First-principles data

TiTa2Co9 (space group P63/mmc), no spin by r2SCAN meta-GGA => volume 11.5 Å3/atom
Cu2NiIn (space group R3m, #160), non-spin-polarized by r2SCAN meta-GGA => volume 13.6 Å3/atom
YTi4N5 (space group C2/m, #12) by r2SCAN meta-GGA => volume 10.4 Å3/atom
AgCuSb2Te2S2 (space group Cmc21) by vdW-DF3-opt2 => volume 25.2 Å3/atom
Ag3AlGe2 (space group Pmma, #51) by r2SCAN meta-GGA => volume 18.8 Å3/atom
Ti6CuGa (space group I4/mmm, #139) by r2SCAN meta-GGA => volume 16.0 Å3/atom
VSbF8 (space group C2) by r²SCAN+rVV10 => volume 13.9 Å3/atom
Zr3TiB8 (space group Pmmm) by r2SCAN meta-GGA => volume 9.9 Å3/atom
BaAg (space group Cmcm, #63) by r2SCAN meta-GGA => volume 36.4 Å3/atom [observed: BaAg (Pnma): volume = 35.86 Å³/atom (diffraction)]
TiTaCo6 (space group Fm-3m, #225) by DFT (PBEsol) => volume 11.3 Å3/atom
Mg4In2O6(O2) (space group P1, #1) by r2SCAN meta-GGA => volume 10.8 Å3/atom
TcAu2Tl5 (space group P4/nmm) by r2SCAN meta-GGA => volume 25.1 Å3/atom
Li4Ni2Fe3CrO10 (space group P-1, #2) by r²SCAN+U => volume 9.0 Å3/atom
Ba12Lu5Bi9O42 (space group I4/m, #87) by r²SCANh => volume 15.6 Å3/atom
α-LiAlH4 (space group P21/c) by r²SCANh => volume 11.2 Å3/atom [observed: volume = 11.47 Å³/atom (diffraction)]
VRu8Si7 (space group Pm-3m) by r2SCAN meta-GGA => volume 12.5 Å3/atom
Mg4VO5 (space group R-3m) by r2SCAN meta-GGA => volume 9.4 Å3/atom
W2SiO6 (space group C2/m, #12) by r2SCAN meta-GGA => volume 13.3 Å3/atom
Sc3MoN5 (space group Pnma) by r2SCAN meta-GGA => volume 13.1 Å3/atom
ordered Ga0.5Al0.5I2 (space group P21/c, #14) by HSE06 hybrid DFT => volume 46.5 Å3/atom
V2(PO4)F (space group I41/amd, #141) by r²SCAN+U => volume 11.9 Å3/atom
Ac4NiMn3O12 (space group R-3, #148) by r²SCAN+U => volume 12.4 Å3/atom
MnCu4C2S2 (space group P-1) by r²SCAN+rVV10 => volume 14.4 Å3/atom
Pd3SnO5 (space group C2/c) by r²SCAN+rVV10 => volume 12.4 Å3/atom